KCr2F7 (Cmmm), on the lattice of KTi2F7 | PBEsol | net magnetic moment μ: 0.60 μB per atom
SbAl4PAs4 (R3m) | SCAN | atomic volume: 24.1 Å³ per atom
L12 VPt3, at 3 GPa | PBEsol | atomic volume: 14.3 Å³ per atom; vs experiment: VPt3 (Pm-3m) at ambient pressure: volume 14.49 Å³/atom (diffraction)
orthorhombic BaAgLiSe2 (Cmme) | HSE06 | atomic volume: 25.1 Å³ per atom
monoclinic Cs2ZnSnTeSe3 (Cm) | HSE06 | calculated smallest valence-to-conduction band gap at the same k-point: 2.498 eV | harmonic mean of the directional hole effective masses: 0.632 m₀
rhombohedral Pb4SSe2Te (R3m) | PET-MAD-S 1.6 (machine-learned potential) | bulk modulus B: 47 GPa
monoclinic MnTiVTe4 (Cm) | N12 (remark: not the ground state) | N(E) within ~0.2 eV of EF: 0.962 states/eV per atom | spin polarization ratio near the Fermi energy: 18.74 % | largest on-site spin moment: 2.736 μB
trigonal InGeP (P3m1) | HSE06 (remark: doubtful: it includes the strain energy of another functional's geometry) | ΔEf: 0.08 eV atom⁻¹
rhombohedral Nb4W2RhCu (R-3m) | PBEsol | atomic volume: 15.9 Å³ per atom
tetragonal Pd5SnGe (P4/mmm) | TASK | N(E) within ~0.2 eV of EF: 0.158 states/eV per atom
tetragonal LiCd2GaS4 (I-4), +1.5% biaxial strain in the (001) plane | HSEsol | calculated energy band gap: 2.78 eV
Ga3NAs2 (P3m1) | OFR2 | atomic volume: 18.6 Å³ per atom